Computed values

Ir₂PtMn (Pmmm, #47) was studied in HSE06, where its mean density of states in a window of roughly ±0.4 eV centred on E_F equals 0.593 states/eV per atom and its maximum site-projected spin moment equals 3.900 μB.
Within rVV10, C₁₂F₈N₄S₂ (C2/m, #12) (pressurized to 3 GPa) (remark: doubtful: the gap is so narrow that the bands may be crossed or inverted) is found to have a calculated band-gap energy of 0.14 eV.
MgNi2Ga (P4/mmm) was studied in r2SCAN, where its calculated band-gap energy equals 0.00 eV.
Within r2SCAN, BaCaNH (P6₃mc, #186) (uniaxial strain ε = +2.4% along [0001]) (remark: doubtful: two programs disagree under PBEsol) is found to have an electron effective mass m* of 2.71 m₀.
Se (R-3m) was studied in rVV10, where its cell volume per atom equals 27.5 Å³ per atom. Measurements on Se (P21/c) find a volume of 28.47 Å³/atom (173 K, diffraction).
AgSnBi (P-43m) was studied in BLYP, where its cell volume per atom equals 30.5 Å³ per atom.
In₆TeSe₂S₃ (P3m1, #156) was studied in r²SCAN+D3(BJ), where its electron effective mass m* equals 0.14 m₀.
Within HSE06, Sc₂PBi (P6₃/mmc, #194) is found to have a calculated band-gap energy of 0.00 eV.
YZnSn (P6₃/mmc, #194) was studied in AM05, where its mean density of states in a window of roughly ±0.2 eV centred on E_F equals 0.468 states/eV per atom.
Sc3Pd2In4 (P-6) was studied in PBEsol, where its lowest zone-centre optic mode frequency (negative when imaginary) equals 73.95 cm⁻¹.
Within sX-LDA, AlB₄P₃As₂ (R3m, #160) is found to have a calculated band-gap energy of 0.56 eV.
Within r2SCAN, Nb₃VS₁₀ (Pm, #6) is found to have a cell volume per atom of 28.4 Å³ per atom.
VMo₃Au₂ (P1, #1) was studied in HSE06, where its cell volume per atom equals 15.7 Å³ per atom.
Nb₂Si₂CGe₃ (Cmm2, #35) was studied in r2SCAN, where its ΔH_f equals 0.28 eV per atom.
Ta₄ZrTe₁₀ (R3m, #160) was studied in r²SCAN+rVV10, where its ΔH_f equals -0.49 eV per atom.
RuAl₂ (Cmcm, #63) was studied in r²SCAN+SOC, where its cell volume per atom equals 13.7 Å³ per atom.